Al3Ti6C2N (P6_322) (under biaxial strain of -1.5% in the (0001) plane) was studied in DFT-r2SCAN, where its lattice parameter along the a axis equals 5.186 Å, its lattice parameter c equals 13.73 Å, its crystal density equals 4.220 g/cc, its mean NN distance equals 2.270 Å, its d_min(Al–first shell) equals 2.847 Å and its largest Al–ligand distance in the first coordination shell equals 2.995 Å. In (I4/mmm) (+1% uniaxial strain along [001]) was studied in DFT-r2SCAN, where its lattice parameter along the a axis equals 3.231 Å, its lattice parameter c equals 5.062 Å, its crystal density equals 7.214 g/cc, its mean NN distance equals 3.231 Å, its d_min(In–first shell) equals 3.231 Å and its largest In–ligand distance in the first coordination shell equals 3.410 Å. Experiment gives unstrained In (A6, I4/mmm) a = 4.594 Å (293 K). Experiment gives unstrained In (A6, tetragonal, I4/mmm) a density of 7.28 g/cm³ (x-ray). Within DFT-r2SCAN, tetragonal TlSe (I4/mcm) is found to have a lattice parameter along the a axis of 8.147 Å, a lattice parameter c of 7.084 Å, a crystal density of 8.006 g/cc and a mean NN distance of 2.897 Å. When it is measured, a = 8.02, c = 7 Å (tetragonal, single crystal, X-ray diffraction) and the density is 8.2 g/cm³ (tetragonal). Within HSE06+D3, Nb2O5 (P-1) (at 8 GPa) is found to have a lattice parameter along the a axis of 3.807 Å, a b of 4.059 Å, a lattice parameter c of 5.180 Å, a crystal density of 5.981 g/cc, a mean NN distance of 1.861 Å and a d_min(O–first shell) of 1.832 Å. Measurements on Nb2O5 (phase not stated) at ambient pressure find a density of 4.47 g/cm³. Within DFT-r2SCAN, Sr2LaWO6 (C2/m) (+1% biaxial strain in the (001) plane) is found to have a lattice parameter along the a axis of 10.23 Å, a b of 6.004 Å, a lattice parameter c of 6.004 Å, a crystal density of 6.502 g/cc, a mean NN distance of 2.129 Å and a d_min(W–first shell) of 1.968 Å. Within DFT-PBEsol, CoFeNd2O6 (P4/mmm) is found to have a lattice parameter along the a axis of 3.767 Å, a lattice parameter c of 7.444 Å, a crystal density of 7.851 g/cc, a mean NN distance of 2.017 Å, a d_min(Fe–first shell) of 1.871 Å and a largest Fe–ligand distance in the first coordination shell of 1.883 Å. Ge2MnTe4 (R-3m) (+0.5% biaxial strain in the (0001) plane) was studied in r2SCAN+rVV10, where its lattice parameter along the a axis equals 4.017 Å, its lattice parameter c equals 41.19 Å, its crystal density equals 6.151 g/cc, its mean NN distance equals 2.767 Å, its d_min(Mn–first shell) equals 2.774 Å and its largest Mn–ligand distance in the first coordination shell equals 2.774 Å. Within DFT-r2SCAN, CaYPd4Si2P2 (P4mm) (+2% uniaxial strain along [110]) is found to have a lattice parameter along the a axis of 4.133 Å, a lattice parameter c of 9.905 Å, a crystal density of 6.605 g/cc, a mean NN distance of 2.483 Å, a d_min(Ca–first shell) of 3.065 Å and a largest Ca–ligand distance in the first coordination shell of 3.252 Å. Within DFT-r2SCAN, tetragonal Zn3P2 (5 GPa) is found to have a lattice parameter along the a axis of 7.885 Å, a lattice parameter c of 11.08 Å, a crystal density of 4.976 g/cc, a mean NN distance of 2.313 Å, a d_min(Zn–first shell) of 2.292 Å and a largest Zn–ligand distance in the first coordination shell of 2.518 Å. Measurements on Zn3P2 (P42/nmc) at ambient pressure find a density of 4.55 g/cm³ (288 to 298 K). Measurements on Zn3P2 (tetragonal, P42/nmc) at ambient pressure find a = 8.1, c = 11.45 Å. Within DFT-r2SCAN, InK4BrCl4 (Cm) is found to have a lattice parameter along the a axis of 14.24 Å, a b of 6.374 Å, a lattice parameter c of 10.07 Å, a crystal density of 2.531 g/cc, a mean NN distance of 3.136 Å and a β (conventional cell) of 134.9 deg. Al7Ni2Nb2Ta (Cm) was studied in DFT-r2SCAN, where its lattice parameter along the a axis equals 13.54 Å, its b equals 5.395 Å, its lattice parameter c equals 4.935 Å, its crystal density equals 6.217 g/cc, its mean NN distance equals 2.648 Å and its β (conventional cell) equals 94.03 deg. Within DFT-PBEsol, CaCu5-type Co5Y is found to have a lattice parameter along the a axis of 4.837 Å, a lattice parameter c of 3.897 Å, a crystal density of 8.067 g/cc, a mean NN distance of 2.463 Å, a d_min(Co–first shell) of 2.397 Å and a largest Co–ligand distance in the first coordination shell of 2.419 Å. As measured, Co5Y (P6/mmm) has a = 4.93, c = 3.96 Å and a density of 7.59 g/cm³ (hexagonal). CuPtCo5 (I4mm) was studied in DFT-PBEsol, where its lattice parameter along the a axis equals 2.577 Å, its lattice parameter c equals 23.92 Å, its crystal density equals 11.57 g/cc, its mean NN distance equals 2.453 Å, its d_min(Pt–first shell) equals 2.577 Å and its largest Pt–ligand distance in the first coordination shell equals 2.647 Å. Mg2RhAl3 (R-3m) was studied in DFT-r2SCAN, where its lattice parameter along the a axis equals 5.275 Å, its lattice parameter c equals 12.44 Å, its crystal density equals 3.865 g/cc, its mean NN distance equals 2.706 Å, its d_min(Al–first shell) equals 2.572 Å and its largest Al–ligand distance in the first coordination shell equals 3.080 Å. Within r2SCAN+D3(BJ), C3H3BrN2S3 (P2_1/m) (under biaxial strain of -1.5% in the (001) plane) is found to have a lattice parameter along the a axis of 6.923 Å, a b of 6.701 Å, a lattice parameter c of 8.346 Å, a crystal density of 2.115 g/cc, a mean NN distance of 1.379 Å and a d_min(S–first shell) of 1.635 Å. Cu2EuBaSe2F2 (P4mm) was studied in DFT-PBEsol, where its lattice parameter along the a axis equals 4.064 Å, its lattice parameter c equals 8.837 Å, its crystal density equals 6.967 g/cc, its mean NN distance equals 2.495 Å, its d_min(F–first shell) equals 2.468 Å and its largest F–ligand distance in the first coordination shell equals 2.874 Å.